Computed values

HfZrS3Se [P3m1], +1% uniaxial strain along [0001]; GW (G₀W₀@PBE); computed direct band gap: 2.056 eV
As2O6Pb [P-31m], at 5 GPa; PBE; computed direct band gap: 2.373 eV
cubic germanium(II) telluride; PBE0; computed direct band gap: 0.958 eV
GeN2OSi [Cc]; HSE06@PBE; computed direct band gap: 5.499 eV
Ca3Al2N4 [C2/c], +2% uniaxial strain along [001], other dimensions held; HSE06@PBE; computed direct band gap: 4.010 eV
Al4P3Sb [Cm], +1.2% shear strain between [010] and [001]; LAK; computed direct band gap: 1.347 eV
O5SiW [I4mm], at 5 GPa; HSE06@PBE; computed direct band gap: 3.668 eV
cristobalite-type boron arsenate [I-4], -3% biaxial strain in the (001) plane; PBE+D3(BJ); computed direct band gap: 4.663 eV
AlH3O3 [P212121], -2% biaxial strain in the (001) plane; LDA; computed direct band gap: 5.935 eV
GaIn3SSe3 [P3m1], at 2 GPa; HSE06@PBE; computed direct band gap: 1.126 eV
BaSrHf2O6 [R3m]; LDA; computed direct band gap: 3.652 eV
B8 baria, -1% biaxial strain in the (0001) plane; PBE+SOC; computed direct band gap: 2.474 eV; vs experiment: unstrained BaO (NaCl type, Fm-3m): smallest direct gap 3.98 eV (single crystal, 2 K, direct gap at X point)
Al2AsGaP2 [Imm2]; HSE06@PBE; computed direct band gap: 2.245 eV
magnesium metagermanate [R32], +1.6% biaxial strain in the (11-20) plane; HSE06@PBE; computed direct band gap: 4.643 eV; vs experiment: unstrained MgGeO3 (Pbca): optical gap 5.68 eV (polycrystal, 295 K, diffuse reflectance)
tetragonal bismuth(III) oxybromide; LDA; computed direct band gap: 2.225 eV; vs experiment: smallest direct gap 3.0 eV (293 K, optical absorption)
Al2InP3 [P3m1], -3.6% biaxial strain in the (0001) plane; PBEsol; computed direct band gap: 1.624 eV
indium(II) telluride [P63/mmc]; GW (G₀W₀@PBEsol) (remark: doubtful: the step to a band edge, which was taken from another method's bands, may not hold here); computed direct band gap: 0.801 eV; vs experiment: InTe (P63/mmc): band gap 1.8 eV (film, 2 layers, scanning tunnelling spectroscopy)
strontium aluminum tantalate [P4/mmm], at 4 GPa; PBEsol; computed direct band gap: 1.593 eV
θ-aluminum(III) oxide [C2/m], -3% biaxial strain in the (001) plane, other dimensions held; PBE+D3; computed direct band gap: 5.468 eV; vs experiment: unstrained Al2O3 (R-3c): band gap 8.8 eV
Ge2Bi2Te5 [Cm], +1% biaxial strain in the (010) plane; PBE; computed direct band gap: 0.379 eV
zinc-blende boron monophosphide; HSEsol; computed direct band gap: 4.331 eV; vs experiment: BP (F-43m): smallest direct gap 4.25 eV (film, photo- and electroreflectance)
tetragonal barium metatitanate, -0.8% uniaxial strain along [001]; PBE; computed direct band gap: 2.312 eV; vs experiment: unstrained BaTiO3 (P4mm): smallest direct gap 3.05 eV (298 K, optical absorption)
AlGe2S5Sb [P3m1], at 1 GPa; rev-vdW-DF2; computed direct band gap: 0.692 eV
Al5GaP6 [P31m]; PBE; computed direct band gap: 2.120 eV